crystal, symmetry, case, theory, remark, "computed direct gap Eg,dir [eV]", experimental value
rhombohedral CdCl2, R-3m, "2D form, thickness of 2 layers", DFT (LDA), -, 3.443, "bulk CdCl2 (R-3m): band gap = 6.4 eV (single crystal, near-normal-incidence reflectance)"
monoclinic Sn2ZnO3, P21/m, -, PBE+D3, -, 0.872, -
trigonal Ga2AlN3, P3m1, -, DFT (PBEsol), -, 2.282, "Ga2AlN3 (alloy, P63mc): band gap = 4.09 eV (film, photoluminescence peak)"
trigonal CdZnTe2(11-20) surface, P3m1, 4.5 Å thick layer, HSE06@PBE, -, 3.107, -
scheelite ZrGeO4, -, -, LAK, -, 4.912, -
ThAgPO, -, "(100)-cut slab, thickness t ≈ 8 Å (ordered-cell indices), Hf substitution at the outermost Th sites", DFT (LDA), -, 0.300, -
monoclinic MgZnI4, P2/m, "2D form, 1-layer slab", DFT (LDA), -, 2.223, -
orthorhombic CuBiSCl2(100) surface, Cmcm, 8.0 Å thick layer, HSEsol, -, 1.982, "bulk CuBiSCl2 (Cmcm): band gap = 1.44 eV (polycrystal, optical transmission)"
trigonal Cd2HgS2Se(11-20) surface, P3m1, 8.6 Å thick layer, HSE06@PBE, -, 1.969, -
orthorhombic BN, Fmm2, "2D form, 1-layer slab", HSE06@PBE, -, 6.126, "BN (hexagonal (layered), P63/mmc): smallest direct gap = 6.42 eV (film, 300 K, photocurrent excitation spectroscopy)"
monoclinic In2Ga2As3Sb(010) surface, Cm, 6.3 Å thick layer, DFT (PBEsol), -, 0.517, -
Mg2CdZnO4, Amm2, "(010) surface, 8.0 Å film", DFT (PBE), doubtful: the gap is so narrow that the bands may be crossed or inverted, 0.041, -